{"formula": "CaCdZnS3", "sg": "P3m1", "case": "-1% biaxial strain in the (0001) plane", "xc": "DFT-HSE06", "calculated lowest direct bandgap [eV]": 2.426}
{"formula": "RbH (rubidium hydride)", "sg": "No. 225", "case": "at the lattice parameters of KH", "xc": "HSE03", "calculated lowest direct bandgap [eV]": 3.470}
{"formula": "O6 Pb2 Sb1 Sc1", "sg": "No. 44", "case": "-1.6% biaxial strain parallel to (100)", "xc": "AM05", "calculated lowest direct bandgap [eV]": 2.850}
{"formula": "Bi5 Sb1 Se4 Te5", "sg": "No. 8", "case": "+2.4% biaxial strain parallel to (001)", "xc": "PBE+D3(BJ)", "remark": "doubtful: the gap is so narrow that the bands may be crossed or inverted", "calculated lowest direct bandgap [eV]": 0.116}
{"formula": "SnO (stannous oxide)", "sg": "No. 31", "case": "applied [001]–[100] shear of +0.75%", "xc": "optB88-vdW", "calculated lowest direct bandgap [eV]": 2.012, "expt.": "unstrained SnO (P4/nmm): smallest direct gap 2.5 eV"}
{"formula": "MgZnSeTe", "sg": "Pmm2", "xc": "DFT-PBEsol", "calculated lowest direct bandgap [eV]": 1.199}
{"formula": "InBCO", "case": "sheet", "xc": "HSE03", "calculated lowest direct bandgap [eV]": 1.782}
{"formula": "ordered W0.75Mo0.25SeTe", "sg": "No. 25", "xc": "DFT-HSE06", "calculated lowest direct bandgap [eV]": 1.341}
{"formula": "SnCdO2", "sg": "P4mm", "case": "at 1.5 GPa", "xc": "HSE06@PBE", "calculated lowest direct bandgap [eV]": 1.417}
{"formula": "stannite copper cadmium tin selenide", "xc": "DFT-HSE06", "calculated lowest direct bandgap [eV]": 0.587, "expt.": "band gap 0.89 eV"}
{"formula": "LiBiTi2O6", "sg": "Pmm2", "case": "+2.4% uniaxial strain along [100]", "xc": "DFT-PBE", "calculated lowest direct bandgap [eV]": 3.156}
{"formula": "Ge1 O6 Si2", "sg": "No. 5", "case": "+1.5% biaxial strain parallel to (001)", "xc": "DFT-PBE", "calculated lowest direct bandgap [eV]": 4.729}
{"formula": "Au1 Cl4 In1", "sg": "No. 12", "case": "at p = 1 GPa", "xc": "SCAN", "calculated lowest direct bandgap [eV]": 1.350}
{"formula": "hexagonal diamond Si", "sg": "P63/mmc", "case": "+0.8% uniaxial strain along [0001]", "xc": "DFT-PBEsol", "calculated lowest direct bandgap [eV]": 1.038, "expt.": "unstrained Si (diamond, Fd-3m): smallest direct gap 3.4 eV (approximate)"}
{"formula": "ordered In0.75Ga0.125Al0.125N", "sg": "No. 156", "case": "-4.5% strain applied along the [0001] axis", "xc": "HSE06@PBE", "calculated lowest direct bandgap [eV]": 1.404}
{"formula": "ordered Na0.5Li0.5Se", "sg": "No. 156", "case": "at the lattice parameters of NaLiS2", "xc": "DFT-r2SCAN", "calculated lowest direct bandgap [eV]": 0.725}
{"formula": "ordered Ge0.75Si0.25O2", "sg": "No. 10", "case": "at p = 10 GPa", "xc": "DFT-r2SCAN", "calculated lowest direct bandgap [eV]": 3.554}
{"formula": "ordered Mg0.5Zn0.5HfO3", "sg": "No. 146", "xc": "DFT-PBEsol", "calculated lowest direct bandgap [eV]": 4.271}
{"formula": "ordered InGa0.5Al0.5O3", "sg": "No. 8", "xc": "HSE06+D4", "calculated lowest direct bandgap [eV]": 3.055}
{"formula": "ordered MoS1.25Se0.75", "sg": "No. 6", "xc": "HSE06@PBE", "calculated lowest direct bandgap [eV]": 1.651}
{"formula": "ordered TiPtSi0.5Ge0.5", "sg": "No. 115", "case": "-3.6% [100] uniaxial strain, lateral dimensions fixed", "xc": "DFT-HSE06", "calculated lowest direct bandgap [eV]": 1.512}
{"formula": "Mg1 Pb1 S1 Se1", "sg": "No. 160", "xc": "revPBE", "calculated lowest direct bandgap [eV]": 1.321}
{"formula": "InS (indium(II) sulfide)", "case": "two-dimensional (2D) nanosheet", "xc": "PBE0@PBE", "calculated lowest direct bandgap [eV]": 3.767}
{"formula": "HfTiO4", "sg": "P-4m2", "xc": "DFT-PBE", "calculated lowest direct bandgap [eV]": 2.501}
{"formula": "ordered Ga1.5Al0.5BN3", "sg": "No. 38", "case": "at p = 2 GPa", "xc": "HSE06@PBE", "calculated lowest direct bandgap [eV]": 3.390}
{"formula": "C1 O4 Sn1", "sg": "No. 9", "xc": "PBE+D3(BJ)", "calculated lowest direct bandgap [eV]": 1.905}
{"formula": "C1 N4 Si2", "sg": "No. 41", "case": "+2% biaxial strain parallel to (001)", "xc": "BLYP", "calculated lowest direct bandgap [eV]": 4.475}
{"formula": "As2 B1 Ga1", "sg": "No. 115", "xc": "GW (G0W0 from PBEsol)", "calculated lowest direct bandgap [eV]": 1.207}
{"formula": "ordered W0.25Mo0.75O3", "sg": "No. 6", "xc": "rVV10", "calculated lowest direct bandgap [eV]": 2.328}
{"formula": "ordered Mg0.375Cd0.125Zn0.5Te", "sg": "No. 6", "xc": "DFT-PBE", "calculated lowest direct bandgap [eV]": 1.228}
{"formula": "Li1 Na2 S3", "sg": "No. 38", "xc": "DFT-HSE06", "calculated lowest direct bandgap [eV]": 2.768}
{"formula": "cassiterite (stannic oxide)", "xc": "GW (G0W0 from PBE)", "calculated lowest direct bandgap [eV]": 2.277, "expt.": "band gap 3.7 eV (rutile)"}